Calculated properties

Compound  Symmetry  Theory  Average volume per atom [Å³/atom]  experimental value
CuKC<sub>2</sub>  P4/mmm  r2SCAN meta-GGA  22  CuKC2 (P42/mmc): volume = 22.92 Å³/atom (diffraction)
KGaOTe  Pmm2  DFT (PBEsol)  25  -
Sn<sub>4</sub>S<sub>5</sub>Se<sub>2</sub>Te  P3m1  rev-vdW-DF2  25  -
CuCr<sub>3</sub>  Pm-3n  SevenNet-0 (machine-learned potential)  11  -